Calculated properties

We ran r²SCAN on rhombohedral Zr₈N₅ (R-3m, #166) and found that its density is 6.83 g/cm³, its cohesive energy is 6.87 eV/atom and its states at Fermi level is 0.53 per eV per atom.
When monoclinic Cs₃ScSe₃ (P2₁/c, #14) is calculated with HSE, the calculated band gap is 3.2 eV.
When beta-Li3PO4 (Pmn21) is calculated with r²SCAN, the density is 2.50 g/cm³, the energy above competing phases is -152 meV/atom and the cohesive energy is 5.01 eV/atom. As measured, it has a density of 2.46 g/cm³ (lithiophosphate, measured specific gravity).
We ran the study of adsorption in HSE06 (starting from r²SCAN's structures) on the orthorhombic Zr₃SiO(010) surface (Cmcm, #63) and found that its adsorption energy of H by HSE06 is -1.04 eV.
When the chalcopyrite MgGeAs₂(100) surface is calculated with r²SCAN, the surface energy is 0.8 J/m2.
When scheelite-type CaZnF₄ is calculated with r²SCAN+U ΔSCF, scaled to measurement, the estimated energy of Ce³⁺'s lowest 4f-5d absorption is 4.17 eV.
We ran r²SCAN+U on orthorhombic Ca₇Ce₈Re₈GaH₄₈ (Imm2, #44) and found that its density is 6.28 g/cm³.
When cadmoindite (CdIn₂S₄) is calculated with r²SCAN+rVV10, the density-of-states mass of the electrons is 0.15 mₑ, the density-of-states mass of the holes is 8.65 mₑ, the electrons' least distance to the next band, among the states near their edge is 0.43 eV, the electron mass in the lightest direction is 0.15 mₑ, the electron mass in the heaviest direction is 0.15 mₑ and the distance from the electrons' edge to the other spin's is 0.00 eV. Experiment gives it an electron mass of 0.19 m_e (single crystal, density-of-states mass from Seebeck and Hall measurements).
We ran HSE on cubic RaCd₁₅O₁₆ (Im-3m, #229) and found that its net moment is 0.0 μB/atom.
We ran r²SCAN on AcPt2In (P63/mmc) and found that its density is 12.80 g/cm³, its energy above competing phases is 48 meV/atom, its cohesive energy is 5.32 eV/atom and its states at Fermi level is 0.41 per eV per atom.
When the orthorhombic ScPdGa(100) surface (Pnma, #62) is calculated with GGA-PBEsol, the surface energy is 1.5 J/m2.
When tetragonal Cu₃AsTe₄ (I-42m, #121) is calculated with GGA-PBEsol, the energy of formation is 0.0 eV/atom.
We ran HSE on monoclinic AgMgGaSe₃ (Cm, #8) and found that its energy of formation is -0.8 eV/atom.
We ran r²SCAN on the (100) surface of rock-salt ScN (Fm-3m) and found that its adsorption energy of whole H2 in r2SCAN is -0.07 eV.
We ran r²SCAN on the anti-Th3P4-type Y₄Sb₃(211) surface and found that its surface energy is 1.0 J/m2.
When B1 HfC is calculated with RPA on RPBE's orbitals, for r²SCAN's lowest face, the surface energy by the RPA is 2.12 J/m².
We ran r²SCAN+rVV10 on monoclinic In₁₅WSe₁₆S₈ (Cm, #8) and found that its energy of formation is -0.5 eV/atom.
When cubic Li₂Ca (Fd-3m, #227) is calculated with r²SCAN, the shear modulus is 7 GPa and the Young's modulus is 19 GPa.
When the tetragonal Sc₂Mn₃RhSi₄(105) surface (P-4m2, #115) is calculated with r²SCAN, the surface energy is 1.8 J/m2.
When tetragonal NiRh₃ (I4/mmm, #139) is calculated with GGA-PBEsol (remark: the magnetic order is undecided), the largest atomic moment is 0.41 μB, the magnetisation is 0.17 T, the size of the spin polarisation at Fermi level is 3 % and the lead of parallel spins over the best other order is 3 meV per magnetic atom.
When chromium substituting for aluminum in tetragonal CuAlTe₂ (I-42d, #122) is calculated with r²SCAN, against HSE06's band edges, the defect's acceptor level, above the valence-band top is 0.86 eV and the defect's deepest level, from the nearer band edge is 0.86 eV.
When tetragonal MgAl₂Te₄ (I-4, #82) is calculated with r²SCAN+rVV10, the density is 4.33 g/cm³, the energy above competing phases is -19 meV/atom and the cohesive energy is 3.45 eV/atom.
We ran r²SCAN on tetragonal BaMg₄Pd₂ (P4₂/mnm, #136) and found that its bulk modulus is 51 GPa.
When monoclinic Ta₂PtTe₇ (C2/m, #12) is calculated with r²SCAN+D4, the elongation of the equilibrium shape is 1.47, the flatness of the equilibrium shape is 2.47, the share of the equilibrium shape on its main form of face is 59 %, the mean surface energy of the equilibrium shape is 0.28 J/m², the formation energy of a 5 nm particle is -0.315 eV per atom and the sphericity of the equilibrium shape is 0.71.
When cubic Pr₃CdN (Pm-3m, #221) is calculated with r²SCAN, the density is 6.95 g/cm³, the energy above competing phases is -28 meV/atom and the states at Fermi level is 0.67 per eV per atom.
We ran GGA-PBEsol on orthorhombic HfNbC (Pmn2₁, #31) and found that its bulk modulus is 200 GPa.
When phosphorus substituting for selenium in rock-salt MgSe (Fm-3m, #225) is calculated with the study of a defect (r²SCAN, against HSE06's band edges, with one trapped carrier's self-interaction removed), the defect's formation energy in mid-gap, under the growth that favours it is 0.73 eV.
When Ag2GeTe2S (Cmc21) is calculated with HSE, the calculated least direct gap is 0.90 eV.
We ran r²SCAN on tetragonal Co₈Ni₂₃Cu (P4/mmm, #123) and found that its net moment is 1.0 μB/atom.
We ran r²SCAN on monoclinic KLiZnO₂ (C2/m, #12) and found that its depth of the self-trapped hole's level is 1.14 eV and its hole self-trapping energy is 0.305 eV.
We ran r²SCAN on Mo3Al2Si4 (C2) and found that its net moment is 0.0 μB/atom.
When kyawthuite (BiSbO₄) is calculated with a symmetry test for polarity (on r²SCAN's structure), the ideal switching field is 0 MV/cm.